CsHfF₅ (space group P4/mmm) | r²SCAN | volume 21.6 Å³ per atom
KCeAuS3 (space group Cmcm) | r2SCAN+rVV10 | energy of formation -1.46 eV per atom
Rb2CrBr4 (space group Cmce) | r2SCAN+rVV10 (remark: the magnetic order is undecided) | net moment 0.57 μB per atom
ZrFe2Ir5 (space group I4/mmm) | r²SCAN | largest atomic moment 3.16 μB | magnetisation 0.00 T | size of the spin polarisation at Fermi level 0.0 % | lead of parallel spins over the best other order -99 meV per magnetic atom
MnCo₂B₂ (space group Cmmm) | r²SCAN | density 6.99 g/cm³ | energy above competing phases 158 meV/atom | cohesive energy 5.20 eV/atom | states at Fermi level 0.36 per eV per atom
TlFe(SeO₄)₂ (space group P-3m1) | r²SCAN | net moment 0.00 μB per atom
CsCrCl₃ (space group Cc) | r2SCAN+U+rVV10 | energy of formation -1.80 eV per atom
Fe₉NbO₁₆ (space group Pc) | r2SCAN+U | density 5.22 g/cm³ | energy above competing phases 54 meV/atom
t-Na₃PS₄ | GGA-PBE | volume 22.1 Å³ per atom [measured: volume = 21.44 Å³/atom (300 K, diffraction)]
ThCr2Si2-type ScCo₂Si₂ | r²SCAN | density 5.43 g/cm³ | energy above competing phases -59 meV/atom | cohesive energy 5.28 eV/atom | states at Fermi level 0.42 per eV per atom
BaPb₃I₈ (space group R-3m) | r2SCAN+rVV10 | density 5.52 g/cm³ | energy above competing phases 42 meV/atom | cohesive energy 2.96 eV/atom
Sc2Ni6Be11 (space group R-3m), no spin | r²SCAN | shear modulus 85 GPa | Young's modulus 214 GPa